Computed values

Task: estimate the GGA-PBEsol result for Sr2CoTeO6 (I4/m).
Answer: D_calc 6.138 g/cm3, average nearest-neighbor distance ⟨dNN⟩ 2.087 angstrom, a-axis lattice constant 5.554 angstrom, c lattice constant 8.029 angstrom and ⟨d⟩ from the Co site to its 4 NNs 2.041 angstrom

Task: estimate the GGA-PBE result for orthorhombic MgP2Si (Pna21).
Answer: formation energy -0.44 eV/atom

Q: What does r²SCAN give for orthorhombic Au5Ir5NaY (Cmm2)?
A: The N(E) within ~0.4 eV of EF is 0.633 states/eV per atom.

Q: What does GGA-PBEsol give for monoclinic O5SnW (Pm) (+2.4% [001] uniaxial strain)?
A: The longest center-to-vertex distance in the O coordination polyhedron is 2.147 angstrom and the average transverse strain is -0.254 %.

Q: What does GGA-PBEsol give for tetragonal NbO6SnSr2 (P4/mmm)?
A: The D_calc is 5.982 g/cm3, the average nearest-neighbor distance ⟨dNN⟩ is 2.186 angstrom, the a-axis lattice constant is 4.051 angstrom, the c lattice constant is 8.167 angstrom and the ⟨d⟩ from the Sr site to its 12 NNs is 2.872 angstrom.

Q: What does MACE-MPA-0 (machine-learned potential) give for tetragonal CoHf2Pt3Si4 (P-4m2)?
A: The mean atomic volume is 15.1 Å³ per atom.

Q: What does BLYP give for tetragonal PbSiSn2 (P-4m2) (remark: without LO-TO splitting)?
A: The highest optical phonon frequency at Γ is 275 1/cm.

Q: What does GGA-PBE give for rhombohedral Cd7S6Se (R3m) (-1.5% (0001) biaxial strain)?
A: The electron band mass is 0.11 m₀.

Q: What does DFT-LDA give for tetragonal O4TiZr (P-4m2)?
A: The mean atomic volume is 10.1 Å³ per atom.

Q: What does GGA-PBEsol give for monoclinic CHfMoN (Pm)?
A: The a-axis lattice constant is 5.261 angstrom, the unit cell dimension b is 5.811 angstrom, the c lattice constant is 5.275 angstrom, the D_calc is 10.70 g/cm3, the average nearest-neighbor distance ⟨dNN⟩ is 2.082 angstrom and the conventional unit cell angle β is 119.8 °.

Q: What does TPSS give for monoclinic Ge4Ni2PdPt (Pm) (-1% (001) biaxial strain) (remark: doubtful: the average over energy may be far from the value at the Fermi level itself, and can even change the other way)?
A: The N(E) within ~0.2 eV of EF is 0.312 states/eV per atom.

Task: estimate the GGA-PBE result for cubic O3SrTi (Pm-3m) (+2.4% [110] uniaxial strain).
Answer: theoretical energy band gap 1.78 eV
In the lab, unstrained O3SrTi (Pm-3m) shows a band gap of 3.2 eV (powder, photoelectrochemical photocurrent spectrum).

Task: estimate the GGA-PBE result for orthorhombic N4Nb3Ta (Pmm2).
Answer: D_calc 9.777 g/cm3, average nearest-neighbor distance ⟨dNN⟩ 2.225 angstrom, a-axis lattice constant 2.911 angstrom, unit cell dimension b 2.913 angstrom, c lattice constant 10.33 angstrom and ⟨d⟩ from the N site to its 6 NNs 2.239 angstrom

Task: estimate the GGA-PBE result for trigonal BaK2S2 (P-3m1) (remark: doubtful).
Answer: directionally averaged hole effective mass (harmonic mean) 2.756 m₀

Task: estimate the PET-MAD-S 1.6+D3(BJ) (machine-learned potential) result for LiAlO2 (P41212) (+0.8% biaxial strain in the (001) plane).
Answer: mean atomic volume 10.3 Å³ per atom
Experimentally, unstrained LiAlO2 (P41212) has a volume of 10.52 Å³/atom (diffraction).

Task: estimate the GGA-PBEsol result for orthorhombic MoN4Ti3 (Cmmm) (remark: without LO-TO splitting).
Answer: highest optical phonon frequency at Γ 618 1/cm

Q: What does GGA-PBEsol give for rhombohedral As2ScV (R-3m) (+1.6% (0001) biaxial strain)?
A: The mean atomic volume is 18.0 Å³ per atom.

Q: What does DFT-LDA give for GaAl2Sb3 (P3m1)?
A: The theoretical energy band gap is 0.37 eV.

Q: What does MS2 give for halite (ClNa) (+2% [001] uniaxial strain)?
A: The strain-induced change in total energy is 0.847 meV atom⁻¹ and the applied uniaxial stress (σ > 0 for tension) is 0.991 GPa.

Task: estimate the rev-vdW-DF2 result for cubic PdPtSi (F-43m) (-1.5% [001] uniaxial strain).
Answer: lowest optical phonon frequency at Γ (imaginary shown as negative) 168.8 1/cm

Task: estimate the GGA-PBE result for monoclinic Al2InN4Sc (Pm).
Answer: a-axis lattice constant 5.199 angstrom, unit cell dimension b 3.314 angstrom, c lattice constant 5.914 angstrom, D_calc 4.396 g/cm3 and average nearest-neighbor distance ⟨dNN⟩ 1.957 angstrom

Task: estimate the rigid-ion Morse (force field) result for trigonal Ba3O9Ti2Zr (P-3m1).
Answer: elastic stiffness constant C44 80.63 GPa

Task: estimate the PET-OMat-S+D3(BJ) (machine-learned potential) result for monoclinic Mo2S7SeW2 (Cm) (+2% (100) biaxial strain).
Answer: mean atomic volume 18.4 Å³ per atom

Task: estimate the MS2 result for AlCV2 MAX phase (P63/mmc).
Answer: N(E) within ~0.2 eV of EF 0.555 states/eV per atom